DFT results

| Crystal | Space group | System | Functional | Atomic volume [A^3/atom] | expt. |
|---|---|---|---|---|---|
| PbSiO3 | Pm-3m | - | Hartree-Fock | 10.2 | PbSiO3 (P2/c): volume 14.93 Å³/atom (diffraction) |
| C4H12Br4FeAs | F-43m | - | MACE-MPA-0+D3(BJ) (machine-learned potential) | 15.6 | - |
| K2FeRuO6 | R3m | -0.5% uniaxial strain along [0001] | SevenNet-l3i5 (machine-learned potential) | 14.6 | - |
| VSe | Cmcm | - | GGA-PBEsol | 16.8 | VSe (P63/mmc): volume 16.59 Å³/atom (diffraction) |